Calculated properties

Task: estimate the PBE+U result for MgFe4Ag3O8 [C2/m].
Answer: mean atomic volume 11.5 A^3/atom

Q: What does PET-MAD-S 1.6 (machine-learned potential) give for monoclinic Sc5InN6 [C2/m, no. 12]?
A: The mean atomic volume is 11.5 A^3/atom.

Task: estimate the PBE+D3(BJ) result for WReS3Te [P3m1].
Answer: mean atomic volume 19.1 A^3/atom

Q: What does PBEsol give for trigonal In6N5P [P3m1, no. 156]?
A: The mean atomic volume is 16.9 A^3/atom.

Q: What does PET-OMat-S+D3(BJ) (machine-learned potential) give for hexagonal AlBNP [P-6m2, no. 187] (+1% uniaxial strain along [11-20])?
A: The mean atomic volume is 14.2 A^3/atom.

Task: estimate the PBEsol result for rhombohedral BiAlS3 [R3c, no. 161].
Answer: mean atomic volume 20.9 A^3/atom

Task: estimate the SevenNet-0 (machine-learned potential) result for tetragonal Pb3Si [P-4m2, no. 115] (remark: doubtful: it relaxed to a cell whose proportions differ from the given one's by over 8%).
Answer: mean atomic volume 37.4 A^3/atom

Q: What does optB88-vdW give for monoclinic GeSi2C3 [Cm, no. 8]?
A: The mean atomic volume is 13.4 A^3/atom.

Q: What does PBEsol give for orthorhombic HfZrSi2Se8 [Pmm2, no. 25] (at 7.5 GPa)?
A: The mean atomic volume is 20.1 A^3/atom.

Q: What does PBE give for monoclinic TlGeBrI2 [Cm, no. 8]?
A: The mean atomic volume is 45.6 A^3/atom.

Q: What does SevenNet-l3i5 (machine-learned potential) give for orthorhombic MgSiP2 [Pna21, no. 33]?
A: The mean atomic volume is 21.3 A^3/atom.
When MgSiP2 (I-42d) is measured, the volume is 20.65 Å³/atom (diffraction).

Task: estimate the PBEsol result for rhombohedral ZrNb4C2N3 [R3m, no. 160].
Answer: mean atomic volume 11.0 A^3/atom

Task: estimate the SevenNet-0 (machine-learned potential) result for CdZnSiO4 [Imma].
Answer: mean atomic volume 11.4 A^3/atom

Task: estimate the PBEsol result for LaLuO3 [P3m1].
Answer: mean atomic volume 14.3 A^3/atom

Task: estimate the PBE result for cubic HfSi [F-43m, no. 216].
Answer: mean atomic volume 27.7 A^3/atom
In the lab, HfSi (Pnma) shows a volume of 16.97 Å³/atom (diffraction).

Q: What does PBE give for MgZn3SnO6 [R3m]?
A: The mean atomic volume is 12.3 A^3/atom.

Task: estimate the PET-OMat-S (machine-learned potential) result for rhombohedral AlIr [R-3m, no. 166].
Answer: mean atomic volume 14.4 A^3/atom

Q: What does r2SCAN give for orthorhombic B3N2P [Imm2, no. 44] (+1.6% uniaxial strain along [100])?
A: The mean atomic volume is 7.8 A^3/atom.

Task: estimate the PBE result for infinite-layer CaCoO2 [P4/mmm, no. 123] (+1.6% uniaxial strain along [100]).
Answer: mean atomic volume 11.8 A^3/atom

Task: estimate the PET-OMAD-S (machine-learned potential) result for WSe3 [P6/mmm].
Answer: mean atomic volume 31.5 A^3/atom

Q: What does MACE-MPA-0 (machine-learned potential) give for trigonal TiCrAlC [P-3m1, no. 164] (P3m1 order with 17% unlike pairs)?
A: The mean atomic volume is 12.4 A^3/atom.

Task: estimate the rev-vdW-DF2 result for trigonal CdGe2SiTe5 [P3m1, no. 156] (-1.6% biaxial strain in the (0001) plane).
Answer: mean atomic volume 27.0 A^3/atom

Task: estimate the r2SCAN result for orthorhombic KAlSTe [Pmm2, no. 25] (at 1.5 GPa).
Answer: mean atomic volume 30.8 A^3/atom

Task: estimate the PBEsol result for B2 NiGa [Pm-3m, no. 221] (-2% biaxial strain in the (110) plane).
Answer: mean atomic volume 11.6 A^3/atom
In the lab, unstrained NiGa (Pm-3m) shows a volume of 12.09 Å³/atom (diffraction).